Calculated properties

DFT-r2SCAN gives orthorhombic YbLuBeSi₂ in Cmmm a magnetization M of 0.00 μB/atom.
r2SCAN+U predicts that spinel NiFeAlO₄ in Imma has a crystal density of 4.91 g cm⁻³ and a formation energy with respect to competing phases of 48 meV atom⁻¹. Experiment gives NiFeAlO4 (spinel, Fd-3m) a density of 5 g/cm³ (X-ray).
AFQMC on the volume (with the RPA's size correction and r2SCAN's curve) predicts that hexagonal LiBeSb in P6₃mc has a volume from auxiliary-field quantum Monte Carlo of 16.61 Å³/atom and a bulk modulus from auxiliary-field quantum Monte Carlo of 62 GPa. Experiment gives it a volume of 16.78 Å³/atom (diffraction).
DFT-r2SCAN predicts that rhombohedral BaSrFe₂O₆ in R3̄m has a magnetization M of 0.30 μB/atom.